Computed values

| formula | symmetry | case | method | ionization energy [eV] | expt. |
|---|---|---|---|---|---|
| cubic Rb2Se | - | (1 1 1) surface plane, 9.2 Å thick | HSE06@PBE | 3.7 | - |
| α-GeSe | No. 62 | two-dimensional structure, 2 layers thick | rev-vdW-DF2 | 4.7 | GeSe (orthorhombic (GeS-type, Pnma)): ionisation energy = 5.47 eV (photoemission) |
| epsilon-InSe | No. 187 | two-dimensional structure, 2 layers thick | PBE+D3(BJ) | 5.6 | - |
| In2GaAs3 | No. 119 | (1 0 0) surface plane, 8.4 Å thick | DFT-PBEsol | 4.9 | - |